Computed values

formula & symmetry & case & theory & result & experiment \\
\hline
MnP-type platinum monogermanide & Pnma & +2% uniaxial strain along [010], other dimensions held & r²SCAN+rVV10 & calculated E$_{g}$ 0.00 eV & unstrained PtGe (Pnma): band gap 0 eV (a metal, no gap) \\
Li$_{4}$Mn$_{4}$PAs$_{3}$ & P4mm & - & DFT-PBE & largest local spin magnetic moment μ$_{spin}$ 2.876 Bohr magnetons & - \\